DFT results

r2SCAN+U predicts that angelellite (Fe₄O₃(AsO₄)₂) (No. 2) has a shear modulus of 66 GPa and a Young's modulus of 169 GPa. r²SCAN gives BaPbS₄ (barium lead sulfide) (No. 5) a shear modulus of 14 GPa and a Young's modulus of 38 GPa. r²SCAN gives Nb2O5 (C2/c) a shear modulus of 53 GPa and a Young's modulus of 145 GPa. When Nb2O5 (P2/m) is measured, the shear modulus is 58.5 GPa (polycrystal, 295 K, sonic resonance) and the Young's modulus is 154.5 GPa (polycrystal, 295 K, sonic resonance). r²SCAN predicts that Y₅ThO₉ (yttrium thorium oxide) (No. 12) has a shear modulus of 67 GPa and a Young's modulus of 176 GPa. r2SCAN+U gives Li₄Mn₁₁O₂₄ (lithium manganese oxide) (No. 12) a shear modulus of 50 GPa and a Young's modulus of 123 GPa. r2SCAN+D4 predicts that Li₂UN₂ (lithium uranium nitride) (No. 164) has a shear modulus of 77 GPa and a Young's modulus of 193 GPa. r²SCAN predicts that Ba₂AgO(PO₄) (No. 57) has a shear modulus of 26 GPa and a Young's modulus of 67 GPa. r²SCAN gives Y₂Zr₇N₁₀ (yttrium zirconium nitride) (No. 2) a shear modulus of 146 GPa and a Young's modulus of 358 GPa. r²SCAN predicts that Ra3Ga3NbSi2O14 (P321) has a shear modulus of 46 GPa and a Young's modulus of 119 GPa. r2SCAN+rVV10 predicts that Tl₂ThTe₃ (thallium thorium telluride) (No. 70) has a shear modulus of 16 GPa and a Young's modulus of 41 GPa. r²SCAN gives MgPt₂Al₂ intermetallic (No. 164) a shear modulus of 61 GPa and a Young's modulus of 159 GPa. r²SCAN gives Sr4Ce4O11(O2) (Pm) a shear modulus of 52 GPa and a Young's modulus of 136 GPa. r²SCAN predicts that Li₂B₃C₃ (No. 193) has a shear modulus of 81 GPa and a Young's modulus of 203 GPa. r2SCAN+rVV10 predicts that Ba₂Zn₂As₂O (No. 115) has a shear modulus of 30 GPa and a Young's modulus of 76 GPa. r2SCAN+rVV10 predicts that In2AlAs3 (Cc) has a shear modulus of 33 GPa and a Young's modulus of 86 GPa. r²SCAN gives Ho₂CrO₆ (holmium chromium oxide) (No. 15) a shear modulus of 36 GPa and a Young's modulus of 99 GPa. r2SCAN+D4 predicts that CdS₂O₆F₂ (cadmium fluorosulfate) (No. 147) has a shear modulus of 11 GPa and a Young's modulus of 26 GPa. r²SCAN gives Mo₆Os₇Pt₂N₃ (molybdenum osmium platinum nitride) (No. 8) a shear modulus of 193 GPa and a Young's modulus of 490 GPa. r²SCAN predicts that Y₂O₂(SO₄) (yttrium oxysulphate) (No. 15) has a shear modulus of 52 GPa and a Young's modulus of 139 GPa. r²SCAN predicts that Lu₂Mg₂O₅ (lutetium magnesium oxide) (No. 63) has a shear modulus of 93 GPa and a Young's modulus of 232 GPa. r²SCAN gives Zr₁₆Cd₅Ga₅N₈ (zirconium cadmium gallium nitride) (No. 187) a shear modulus of 79 GPa and a Young's modulus of 198 GPa. r²SCAN predicts that Fe5Pt4 (I4/mmm) has a shear modulus of 64 GPa and a Young's modulus of 175 GPa. r²SCAN gives CsBaMnCrN₄ (No. 57) a shear modulus of 23 GPa and a Young's modulus of 61 GPa. r2SCAN+rVV10 predicts that PmCdF₅ (promethium cadmium fluoride) (No. 2) has a shear modulus of 47 GPa and a Young's modulus of 124 GPa.